| Crystal | Space group | Case | Method | Result | expt. |
|---|---|---|---|---|---|
| La3NbSb5 | P63/mcm | - | r2SCAN+rVV10 | E_form -1.1 eV per atom | - |
| Y₂Pd₂In | P4/mbm, no. 127 | - | PBE | magnetic moment 0.0 μB per atom | - |
| Mn₂Cu₃Al | P6₃/mmc, no. 194 | double counting: fixed, kelvin: 600 | PBEsol+DMFT at 600 K with a fixed double counting | percentage of magnetic-ion-derived states at the poorer edge of the DMFT gap Eg, reported as 0 if Eg is zero or set by a wide band 0.0 % | - |
| GdMgCu | P6̄2m, no. 189 | - | r²SCAN | magnetic moment 2.7 μB per atom | saturation moment per atom = 2.433 μB (powder, 3 K, vibrating-sample magnetometry at 80 kOe) |
| alpha-BiB₃O₆ | - | - | QSGW | minimum direct band gap (QSGW) 8.28 eV | - |
| NiBeAl | Pnma, no. 62 | - | r²SCAN | crystallographic density Dx 4.85 g/cm3; E_hull (compound itself excluded from the hull) 91 meV per atom; atomisation energy per atom 4.42 eV per atom; electronic density of states at the Fermi level N(EF) 0.29 per eV per atom | - |
| MgS4 | C2 | - | HSE06 | theoretical energy band gap 3.0 eV | - |
| RbCd₄As₃ | P4/mmm, no. 123 | - | r2SCAN+rVV10 | E_form -0.3 eV per atom | - |
| Ba₂AcNbO₆ | P2₁/c, no. 14 | - | r²SCAN | cell volume per atom 17 Å3/atom | - |
| Rb₂SiF₆ | P3̄m1, no. 164 | NSP calculation | r²SCAN | K0 31 GPa | - |
| Cu₃S₄ | P4̄, no. 81 | - | PBE | magnetic moment 0.0 μB per atom | - |
| MgSiF₆ | R3̄, no. 148 | - | the Bethe-Salpeter equation (on r2SCAN's bands) | BSE binding energy of the lowest singlet exciton 1.986 eV; first bright exciton energy above S1 683 meV; first bright exciton's total oscillator strength 0.32 per nm³; oscillator strength f of the lowest-energy bright exciton, maximized over light polarization 0.5 per nm³ | - |
| NaAu₃Se₂ | P3̄m1, no. 164 | - | r²SCAN | magnetic moment 0.0 μB per atom | - |
| Mg₂FeOsO₆ | R3, no. 146 | - | r2SCAN with spin-orbit coupling in second variation | μ_orb of the most magnetic atom (r2SCAN) 0.013 μB | - |
| CaMg₂Sb₂ | P3̄m1, no. 164 | - | HSE06 | theoretical energy band gap 1.3 eV | - |
| Ba₂Sn | P6₃/mmc, no. 194 | - | r²SCAN | magnetic moment 0.0 μB per atom | - |
| RbNi(SeH)Se | P2₁/m, no. 11 | - | HSE06 | theoretical energy band gap 2.1 eV | - |
| GdNi | Cmcm, no. 63 | - | r²SCAN | shear modulus 21 GPa; Young's modulus (Y) 58 GPa | - |
| cubic CsK₂Sb | - | - | HSE06 with spin-orbit coupling | difference between the direct and fundamental band gaps (HSE06+SOC) 0.00 eV; HSE06 band gap reduction due to spin-orbit coupling 0.18 eV | - |
| Fe₂Se₅ | Cmm2, no. 35 | - | r²SCAN | cell volume per atom 28 Å3/atom | - |
| TaIr₇ | P4/mmm, no. 123 | - | r²SCAN | E_form -0.3 eV per atom | - |
| layered LiCrO₂ | - | - | r2SCAN+rVV10 | theoretical energy band gap 3.0 eV | - |
| LiMnP | P4/nmm, no. 129 | - | HSE06 | theoretical Eg (direct) 2.01 eV | - |
| Eu(PF6)Cl | R3m | - | PBEsol | f-electron excitation energy to the unoccupied bands in the Hubbard-I approximation 3.6 eV | - |